First-principles data

We ran MS-PBEl on CdAg3 (Pm-3m) and found that its atomic volume is 17.9 Å3/atom.
We ran r²SCAN on FePtBi6 (C2/m) and found that its atomic volume is 28.1 Å3/atom.
We ran GGA-PBEsol on MgGaSiN3 (Cc) (+1% biaxial strain in the (001) plane) and found that its atomic volume is 11.0 Å3/atom.
When Ag6Cu (R-3) is calculated with GFN1-xTB (tight binding), the atomic volume is 18.3 Å3/atom.
We ran r2SCAN+D3(BJ) on C2Br6Zn (P21/c) (at 2 GPa) and found that its atomic volume is 25.3 Å3/atom.
We ran PET-OMat-S (machine-learned potential) on Bi2AsSeCl (I-4m2) (at 0.5 GPa) and found that its atomic volume is 28.1 Å3/atom.
We ran r²SCAN on Sr2HfSnO6 (Fm-3m) (at 10 GPa) and found that its atomic volume is 13.0 Å3/atom.
We ran GGA-PBEsol on MgBeZn2Se4 (C2) and found that its atomic volume is 21.8 Å3/atom.
We ran r2SCAN+D3(BJ) on sulphur trioxide (P-421c) (at 1 GPa) and found that its atomic volume is 12.4 Å3/atom. Experimentally, SO3 (Pna21) at ambient pressure has a volume of 14.34 Å³/atom (diffraction).
When C6H6In2I2Se4 (P-1) (at 1 GPa) is calculated with HSE06+D3, the atomic volume is 18.5 Å3/atom.
We ran GGA-PBEsol on CsHgNO3Cl2 (P63/mmc) (under biaxial strain of +1% in the (10-10) plane) and found that its atomic volume is 22.0 Å3/atom.
When C20H16Br2 (P-1) (at 3 GPa) is calculated with r2SCAN+D4, the atomic volume is 8.8 Å3/atom. Measurements on C20H16Br2 (P-1) at ambient pressure find a volume of 10.60 Å³/atom (133 K, diffraction).